DFT results

crystal, symmetry, case, experimental value, functional, atomic volume [A^3/atom]
Mg2SnSiN4, Ama2, -, -, HSE06 hybrid DFT, 12.1
FeCo3Pd, "Imm2, orthorhombic", -, -, EAM (force field), 12.1
Rh8Ag, "I4/mmm, tetragonal", -, -, DFT (PBEsol), 14.1
Ag2I4BrCl, "Pm, monoclinic", -, -, r2SCAN meta-GGA, 35.9
GaAl2P3, "Cc, monoclinic", +1% uniaxial strain along [100], -, r2SCAN meta-GGA, 20.5
Sr3Hg2P4, C2/m, +2% biaxial strain in the (010) plane, -, DFT (PBEsol), 24.6
Sr2CoN2O8, "C2/m, monoclinic", -, -, PET-OMat-S (machine-learned potential), 13.4
Hf3SiO, "Cmcm, orthorhombic", -, -, HSE06 hybrid DFT, 15.9
Li5AgO4, "C2/m, monoclinic", -, -, PBEsol+D3, 10.1
Pb4Ga4GeS12, "P-421c, tetragonal", -, "volume = 23.43 Å³/atom (293 K, diffraction)", DFT (PBEsol), 23.0
AgSn2InTe4, "Imma, orthorhombic", Imma order with 46% unlike pairs, -, PET-OMAD-S (machine-learned potential), 28.3
FePd2Ni, "P2/m, monoclinic", -, -, SevenNet-l3i5 (machine-learned potential), 13.7
Ge5Si10C, "P3m1, trigonal", +2% biaxial strain in the (0001) plane, -, DFT (PBEsol), 20.4
RuWO4, "I41md, tetragonal", -, -, mBEEF, 10.9
stannite-type Cu2CdGeTe4, -, +1% uniaxial strain along [001], -, r2SCAN meta-GGA, 28.7
GeCO4, "I-4, tetragonal", -, -, vdW-DF2, 11.7